Computed values

- monoclinic InAl4Sb4P (space group Cm): HSE06 volume 28 Å³ per atom
- tetragonal Ca2OSe (space group I-42d): PET-OMat-S (machine-learned potential) lowest optical phonon at the zone centre (negative if imaginary) 68.58 cm⁻¹
- trigonal hafnium niobium vanadium nitride (HfNb2VN4) (space group P3m1): r2SCAN+SOC volume 10 Å³ per atom
- cubic indium lutetium scandium oxide (In6LuScO2) (space group Fm-3m): MACE-MPA-0 (machine-learned potential) volume 14 Å³ per atom
- trigonal NbWSiC3 (space group P3m1), +0.8% biaxial strain parallel to (10-10): r2SCAN+SOC density of states within about 0.2 eV of the Fermi level 0.407 states/eV per atom, energy relative to the unstrained cell 2.236 meV/atom, mean in-plane stress, positive in tension 3.592 GPa
- orthorhombic YPb intermetallic (space group Cmcm): SevenNet-l3i5 (machine-learned potential) volume 30 Å³ per atom
- cubic rhodium nickel arsenide (RhNiAs) (space group F-43m): PBEsol lattice constant a 5.544 Å, density 9.218 g/cm³, mean distance to the nearest neighbour 2.401 Å [experimental value: RhNiAs (zaccariniite, Cu2Sb type, P4/nmm): density 10.19 g/cm³ (calculated from X-ray cell)]
- tetragonal NaMgBN2 (space group I-4m2): PBEsol lowest optical phonon at the zone centre (negative if imaginary) 166.7 cm⁻¹, mean electronic relative permittivity 3.100, long-wavelength refractive index (mean over directions) 1.761, birefringence (extraordinary less ordinary index) 0.229
- monoclinic K3Na3H4F2 (space group Cm): HSE06 (remark: doubtful: it includes the strain energy of another functional's geometry) energy of mixing from K3H2F and Na3H2F in the P-3m1 structure 49.47 meV/atom
- hexagonal molybdenum phosphide (MoP) (space group P-6m2), ε_[1-100] = +1.6%, uniaxial: PBEsol lowest optical phonon at the zone centre (negative if imaginary) 404.8 cm⁻¹
- NbMoAs2 (space group P3m1): LDA energy of formation -0.5 eV per atom
- orthorhombic Sc2NiAl intermetallic (space group Pmm2): PBEsol+DMFT largest lasting moment of a d shell in the paramagnet 0.057 μB, largest instantaneous moment of a d shell 1.034 μB, mass enhancement of the quasiparticles 1.110
- tetragonal BeHgGe2P4 (space group I-4): MACE-MPA-0 (machine-learned potential) lowest optical phonon at the zone centre (negative if imaginary) 67.07 cm⁻¹
- hexagonal yttrium oxide (Y2O3) (space group P63/mmc): HSE06 calculated smallest direct gap 4.962 eV [experimental value: Y2O3 (Ia-3): optical gap 5.61 eV (polycrystal, Tauc analysis of the UV absorption edge)]
- HgPb3STe3 (space group R3m): PBEsol hole mass (harmonic mean over directions) 0.236 m_e
- tetragonal WPtCu intermetallic (space group I4mm): HSE06 calculated band gap 0.0 eV